Simulation summary

1. Bi2O2Se (I4/mmm), +1.6% biaxial strain in the (110) plane: SevenNet-0 (machine-learned potential) volume 19.5 Å³ per atom; vs experimental value: unstrained Bi2O2Se (I4/mmm): volume = 18.49 Å³/atom (diffraction)
2. ordered Ge0.25Si0.75 (P-4m2): revPBE volume 21.6 Å³ per atom
3. Mg2TiSiO6 (R3): DFT-LDA volume 9.3 Å³ per atom
4. SiO2 (Ima2), under uniaxial strain of +0.75% in the [100] direction: GGA-PBEsol volume 18.2 Å³ per atom; vs experimental value: unstrained SiO2 (P3221): volume = 12.56 Å³/atom (diffraction)
5. Ta-Nb-W-Mo compound Ta3NbWMo3 (Cmm2), -0.5% biaxial strain parallel to (001): GGA-PBE volume 16.8 Å³ per atom
6. Ru-Ni compound RuNi (R-3m), +0.8% biaxial strain parallel to (0001): PW91 volume 12.7 Å³ per atom
7. Ni-Pd-Sn compound Ni2PdSn (Fm-3m): GGA-PBEsol volume 13.6 Å³ per atom
8. Cu-Cd-Pb compound Cu2CdPb (Fm-3m): PET-OMat-S (machine-learned potential) volume 18.7 Å³ per atom